DFT results

r²SCAN+U run on rhombohedral Li4Cr3MoO8 (space group R-3m, #166) finished: calculated least direct gap = 2.91 eV
HSE06 hybrid DFT run on trigonal CuZn4PS3 (space group P3m1, #156) finished: calculated least direct gap = 0.80 eV, density = 4.40 g/cm³, energy above competing phases = 26 meV/atom
HSE06 hybrid DFT run on trigonal Be10P2Se7 (space group P3m1, #156) finished: calculated least direct gap = 3.08 eV
HSE06 hybrid DFT run on triclinic Si3Cl4F6 (space group P-1, #2) finished: calculated least direct gap = 3.15 eV
HSE06 hybrid DFT run on monoclinic In3Te4I (space group Cm, #8) finished: calculated least direct gap = 1.21 eV
HSE06 hybrid DFT run on rhombohedral Li4SrSb2 (space group R-3m, #166) finished: calculated least direct gap = 2.09 eV
HSE06 hybrid DFT run on monoclinic Ga3Te4Cl (space group P2_1/m, #11) finished: calculated least direct gap = 0.67 eV
HSE06 hybrid DFT run on rhombohedral Li4BeN2 (space group R-3m, #166) finished: calculated least direct gap = 3.62 eV
HSE06 hybrid DFT run on orthorhombic Zr3Pd4Bi4 (space group Amm2, #38) finished: calculated least direct gap = 0.91 eV
HSE06 hybrid DFT run on cubic Cs3SbS3 (space group P2_13, #198) finished: calculated least direct gap = 3.60 eV, calculated band gap with spin-orbit coupling = 3.49 eV
r²SCAN+rVV10 run on monoclinic KBOF2 (space group P2_1/c, #14) finished: calculated least direct gap = 6.97 eV
HSE06 hybrid DFT run on orthorhombic Sr2GeSe4 (space group Ama2, #40) finished: calculated least direct gap = 2.71 eV; vs lab value: band gap = 2.0 eV (optical)